KAgCdS2 in P2/c, V_K^{0}, 30-atom simulation cell | HSE06 | calculated maximum bandgap in the neighbourhood of the Fermi energy 2.921 eV | calculated gap between the highest occupied and lowest unoccupied levels 0.000 eV; vs expt.: undoped KAgCdS2 (alloy, P-3m1): band gap 1.92 eV (diffuse reflectance)
La3Y2ScO9 in Cm | B3LYP | calculated maximum bandgap in the neighbourhood of the Fermi energy 5.656 eV | calculated gap between the highest occupied and lowest unoccupied levels 5.656 eV
wurtz-stannite MgCu2SiS4, Pt_Cu, 6.25% Pt substitution | RS-DDH | calculated maximum bandgap in the neighbourhood of the Fermi energy 1.717 eV | calculated gap between the highest occupied and lowest unoccupied levels 1.357 eV | net spin magnetisation per cell 1 Bohr magnetons | maximum local spin moment 0.380 Bohr magnetons; vs expt.: undoped MgCu2SiS4 (orthorhombic, Pmn21): band gap 3.2 eV
BeCdGe2As4 in I-4, Al_Cd, 1 of 5 replaced | PBEsol+D3(BJ) | calculated maximum bandgap in the neighbourhood of the Fermi energy 0.356 eV | calculated gap between the highest occupied and lowest unoccupied levels 0.000 eV
ZnGa2O4 in Imma, Al substituting for Zn, 1 in 4 | HSE06 | calculated maximum bandgap in the neighbourhood of the Fermi energy 2.933 eV | calculated gap between the highest occupied and lowest unoccupied levels 0.000 eV
orthorhombic ZnSiN2 in Pna21 | r2SCAN-L | calculated maximum bandgap in the neighbourhood of the Fermi energy 3.584 eV | calculated gap between the highest occupied and lowest unoccupied levels 3.584 eV
Mg2Cd4Se3Te3 in Cm | HSE06 | calculated maximum bandgap in the neighbourhood of the Fermi energy 1.492 eV | calculated gap between the highest occupied and lowest unoccupied levels 1.492 eV
Cs2KIrO6 in Fm-3m | r2SCAN50 | calculated maximum bandgap in the neighbourhood of the Fermi energy 4.405 eV | calculated gap between the highest occupied and lowest unoccupied levels 4.405 eV
Cd5HgTe6 in P1, Hg_Te^{0} (site 1 of 6), 24-atom simulation cell | HSE06 (remark: doubtful) | calculated maximum bandgap in the neighbourhood of the Fermi energy 0.871 eV | calculated gap between the highest occupied and lowest unoccupied levels 0.316 eV
Cs3CuF6 in P-1, Cl_F (site 3 of 3), 1 of 18 replaced | HSE06 | calculated maximum bandgap in the neighbourhood of the Fermi energy 3.873 eV | calculated gap between the highest occupied and lowest unoccupied levels 3.209 eV | net spin magnetisation per cell 6 Bohr magnetons | maximum local spin moment 1.286 Bohr magnetons
Sr2CuO2At in R-3m, Cu_At^{0}, 42-atom simulation cell | DD-RSH-CAM | calculated maximum bandgap in the neighbourhood of the Fermi energy 3.375 eV | calculated gap between the highest occupied and lowest unoccupied levels 3.375 eV
SrPbHf2O6 in Amm2 | LDA | calculated maximum bandgap in the neighbourhood of the Fermi energy 3.426 eV | calculated gap between the highest occupied and lowest unoccupied levels 3.426 eV
ZrNb3O6 in R-3, W_Nb, 1 of 12 replaced | PBEsol (remark: doubtful: the moment doesn't fit the electron count, so bands are partly filled on this k-mesh) | calculated maximum bandgap in the neighbourhood of the Fermi energy 0.808 eV | calculated gap between the highest occupied and lowest unoccupied levels 0.000 eV
Ga5AlNP5 in Pm, Zn_Ga (site 4 of 5), 1 of 10 replaced | HSE06 (remark: doubtful: the k-mesh, or the interpolation on it, may be too coarse) | calculated maximum bandgap in the neighbourhood of the Fermi energy 0.509 eV
NaLa2TaO6 in R3, V_La^{0} (site 1 of 2), 30-atom simulation cell | PBEsol (remark: doubtful: the cell, or its vacuum, may be too small for this result) | calculated maximum bandgap in the neighbourhood of the Fermi energy 3.065 eV | calculated gap between the highest occupied and lowest unoccupied levels 0.666 eV
CaGe3S4 in Pm, Na substituting for Ca, 1 in 4 | WC | calculated maximum bandgap in the neighbourhood of the Fermi energy 0.531 eV | calculated gap between the highest occupied and lowest unoccupied levels 0.000 eV